compound & symmetry & system & theory & remark & V/N [A^3/atom] & experiment \\
\hline
C7H5Sb & Pc & - & HSE06+D3 & - & 13.9 & - \\
MoB & I41/amd & +1% uniaxial strain along [001] & HSEsol & - & 10.1 & unstrained MoB (I41/amd): volume = 10.23 Å³/atom (diffraction) \\
TiFe$_{6}$Ge$_{4}$Si$_{2}$ & P6/mmm, #191 & - & PET-OMat-S (machine-learned potential) & - & 12.8 & - \\
Ti$_{2}$Co$_{4}$GaAl & P4/mmm, #123 & ordered P4/mmm structure with 33% unlike-atom pairs & PET-OMat-S (machine-learned potential) & - & 12.5 & - \\
LaAgSeTe & R$\bar{3}$m, #166 & - & DFT-PBEsol & - & 28.2 & - \\
otavite (CdCO3) & R-3c & - & DFT-PBEsol & - & 11.5 & volume = 11.39 Å³/atom (diffraction) \\
Hf$_{2}$Br$_{5}$Cl & Amm2, #38 & - & rVV10 & - & 29.4 & - \\
V$_{3}$Mn$_{4}$Ga & R$\bar{3}$m, #166 & - & DFT-r2SCAN & doubtful & 13.6 & - \\
LuGaF$_{6}$ & R$\bar{3}$, #148 & - & DFT-r2SCAN & - & 14.2 & - \\
Al$_{3}$GaN$_{3}$P & P1, #1 & - & DFT-r2SCAN & - & 12.7 & - \\
Hf4SnSe5Te5 & P3m1 & - & r2SCAN+rVV10 & - & 28.4 & - \\
AgIn$_{2}$F$_{7}$ & R$\bar{3}$m, #166 & - & vdW-DF-cx & - & 13.7 & - \\
β-manganese dioxide & P4$_{2}$/mnm, #136 & biaxial ε$_{∥}$ = +0.75%, (001) plane & MACE-MPA-0 (machine-learned potential) & - & 9.9 & unstrained MnO2 (P42/mnm): volume = 9.25 Å³/atom (diffraction) \\
Nb$_{2}$Ni$_{2}$In & P4/mbm, #127 & - & BEEF-vdW & - & 15.9 & - \\
Fe10CoPd & C2/m & -1% uniaxial strain along [010] & DFT-PBEsol & - & 11.5 & - \\
Nb$_{3}$C$_{4}$ & Immm, #71 & - & DFT-PBEsol & - & 10.2 & - \\
Bi$_{4}$Sb$_{3}$Se & Pm, #6 & - & DFT-HSE06 & doubtful: it relaxed to a cell whose proportions differ from the given one's by over 8% & 31.9 & - \\
C11H24Cl6Ga2Te2 & P-1 & at 1 GPa & rVV10 & - & 11.9 & - \\
Ag$_{13}$In$_{3}$ & Amm2, #38 & ε_[100] = +1%, uniaxial & DFT-PBEsol & - & 17.5 & - \\
Ni$_{2}$CoSn & F$\bar{4}$3m, #216 & - & BEEF-vdW & - & 13.3 & - \\
MnFeCo$_{3}$Ni$_{3}$ & Cmmm, #65 & - & MEAM (force field) & - & 11.3 & - \\
SnSeS & P$\bar{4}$m2, #115 & - & rev-vdW-DF2 & - & 27.5 & - \\
C$_{18}$H$_{8}$N$_{4}$O$_{2}$ & C2/m, #12 & ε_[100] = +2%, uniaxial & SevenNet-0+D3(BJ) (machine-learned potential) & - & 9.4 & unstrained C18H8N4O2 (C2/m): volume = 10.04 Å³/atom (296 K, diffraction) \\
LaSnO$_{2}$Br & I4mm, #107 & - & SevenNet-l3i5+D3(BJ) (machine-learned potential) & - & 20.8 & - \\
Co$_{2}$Ag$_{3}$Cu$_{3}$ & Amm2, #38 & - & MACE-MPA-0 (machine-learned potential) & - & 14.1 & - \\
NiCo$_{3}$Al$_{4}$ & P4/mmm, #123 & - & DFT-r2SCAN & - & 11.4 & - \\
Al$_{6}$PAs$_{5}$ & R3, #146 & - & MACE-MPA-0 (machine-learned potential) & - & 23.1 & - \\
PtNiSi & P4/nmm, #129 & - & PET-OMat-S (machine-learned potential) & - & 12.9 & - \\
CdZnS$_{2}$ & P3m1, #156 & biaxial ε$_{∥}$ = -2%, (0001) plane & Stillinger-Weber (force field) & - & 21.6 & - \\
Ti$_{7}$Sn$_{4}$ & R$\bar{3}$m, #166 & - & DFT-r2SCAN & - & 19.0 & - \\
GaB$_{4}$P$_{5}$ & R3m, #160 & biaxial ε$_{∥}$ = -0.5%, (0001) plane & PET-OMat-S (machine-learned potential) & - & 13.2 & - \\
CdCu7O8 & P3m1 & -1% biaxial strain in the (0001) plane & DFT-r2SCAN & - & 11.6 & - \\